DFT results

DFT-LDA run on Hf2 Ir1 Mn3 [R3̄m], moments aligned in the same direction finished: magnetic moment = 0.00 μB per atom
BLYP run on C1 Ge3 Pb2 [P3m1] (remark: doubtful: it includes the strain energy of another functional's geometry) finished: formation energy = 0.55 eV per atom
HSE06 hybrid DFT run on BaPbHgO2Cl2 [Cm], on the lattice of BaPbHgO2Br2 (remark: doubtful) finished: hole mass (harmonic mean over directions) = 2.176 m_e
DFT (PBEsol) run on Al1 Au2 Ti1 [P4/mmm] finished: magnetic moment = 0.23 μB per atom
HSE06 hybrid DFT run on Co4PtAl3 [P4mm] finished: density of states within about 0.2 eV of the Fermi level = 0.223 states/eV per atom, spin polarisation near the Fermi level = 1.93 %, largest spin moment on one atom = 2.183 μB
SCAN+rVV10 run on Ga3AlPAs3 [P3m1], +1% biaxial strain in the (10-10) plane finished: hole mass (harmonic mean over directions) = 0.173 m_e
r²SCAN+D3(BJ) run on F4 Si1 [C2/c] finished: mean distance from the Si site to its 4 nearest neighbours = 1.561 Å
DFT (PBEsol) run on NbMnPtAl [F-43m] finished: magnetic moment = 0.15 μB per atom
r²SCAN+rVV10 run on TaNiB [Cmcm] finished: volume = 10.9 Å³ per atom
HSE06 hybrid DFT run on La1 Mn2 N1 Si1 [Cmcm], -0.75% strain applied along the [100] axis finished: magnetic moment = 0.00 μB per atom
r²SCAN+D3(BJ) run on C₆H₄F₄I₂N₂ [P1̄] (remark: doubtful) finished: hole mass (harmonic mean over directions) = 1.304 m_e
SCAN+rVV10 run on Li2 Nb6 O30 Ti7 [P3], uniaxial [11̄00] strain of -4.5%, laterally clamped (remark: doubtful) finished: electron effective mass = 2.99 electron masses
HSE06 hybrid DFT run on Ni2CuIn2 [P3m1] finished: elastic constant C33 = 200.1 GPa, elastic constant C44 = 24.15 GPa, Poisson's ratio (Hill average) = 0.359, longitudinal speed of sound in a polycrystal = 4.276 km/s, transverse speed of sound in a polycrystal = 2.008 km/s, elastic Debye temperature = 267.0 K
HSE06 hybrid DFT run on Ca2 Cr1 O4 [I4/mmm], ↑↓↑↓ spin stacking of (001) planes finished: largest spin moment on one atom = 1.874 μB
r2SCAN meta-GGA run on Pb4Zr3O10 [I4/mmm] finished: calculated band gap = 2.56 eV
SevenNet-0 (machine-learned potential) run on MnFeCo2Ni4 [Pmm2] finished: lowest optical phonon at the zone centre (negative if imaginary) = 115.2 cm⁻¹
HSEsol run on As2 Zn1 [P3̄m1] finished: calculated band gap = 0.00 eV; vs measured: As2 Zn1 (P21/c): band gap 0.98 eV (300 K, exciton line in transmission plus binding energy)
r2SCAN meta-GGA run on Ag2 Ba1 Se4 Sn1 [P4̄2c] finished: density = 5.806 g/cm³, mean distance to the nearest neighbour = 2.704 Å, lattice constant a = 7.192 Å, lattice constant c = 8.710 Å; vs measured: Ag2 Ba1 Se4 Sn1 (orthorhombic, I222): density 5.941 g/cm³ (X-ray density)
HSE06@PBE run on beta-B2O3 [Cmc21] finished: calculated band gap = 10.59 eV; vs measured: B2O3 (amorphous): optical gap 7.2 eV (UV absorption edge)
SCAN run on PbB2O4 [Cccm] finished: onset of strong absorption (10 per μm) = 3.469 eV, reflectance at 589 nm = 11.58 %, refractive index at 589 nm = 2.031, extinction coefficient at 589 nm = 0.000, refractive index at 193 nm = 2.408, extinction coefficient at 193 nm = 0.903
DFT-LDA run on Mo1 S8 Ti2 Zr1 [P2/m] finished: density of states within about 0.4 eV of the Fermi level = 0.453 states/eV per atom, largest spin moment on one atom = 0.001 μB
DFT-LDA run on Al1 Pd2 Sr1 Zn1 [I4̄m2] finished: formation energy = -0.63 eV per atom
HSE06 hybrid DFT run on Au1 Pd1 Ti8 Zn2 [I4/mmm] finished: density of states within about 0.4 eV of the Fermi level = 0.423 states/eV per atom
HSE06 hybrid DFT run on ordered AlAs₀.₇₅Sb₀.₂₅ [P4̄m2] finished: calculated smallest direct gap = 1.674 eV
GAM run on Pu1 Si1 [Fm3̄m] (remark: not the ground state; without LO-TO splitting) finished: highest zone-center phonon = 215 cm⁻¹
PET-OMAD-S (machine-learned potential) run on Rb2TlCl5 [I4mm] finished: volume = 33.3 Å³ per atom
LDA+SOC run on Hf2 Se3 Te3 Ti1 [P3m1] finished: calculated band gap = 0.00 eV
DFT-LDA run on Ni3 Pt5 Si4 [I4̄2m], ordered I4̄2m structure with 58% unlike-atom pairs (remark: doubtful: it includes the strain energy of another functional's geometry) finished: formation energy = -0.62 eV per atom
mTASK run on C6H12N2S4 [P-1], at 4 GPa (remark: doubtful) finished: hole mass (harmonic mean over directions) = 1.375 m_e
HSE06 hybrid DFT run on zircon ScVO₄, -3.6% strain applied along the [001] axis finished: lattice constant a = 6.867 Å, lattice constant c = 5.889 Å, density = 3.825 g/cm³, mean distance to the nearest neighbour = 1.765 Å, shortest distance from Sc to its first shell of neighbours = 2.162 Å, longest distance from Sc to its first shell of neighbours = 2.295 Å; vs measured: unstrained ScVO4 (I41/amd): a = 6.78, c = 6.135 Å (powder), density 3600 kg/m³, or 3.6 g/cm³
DFT-LDA run on Fe3 Ta2 Ti1 [P4/mmm] finished: bulk modulus = 244 GPa
r2SCAN meta-GGA run on SrTaH7 [P21/m], at 6 GPa finished: volume = 9.0 Å³ per atom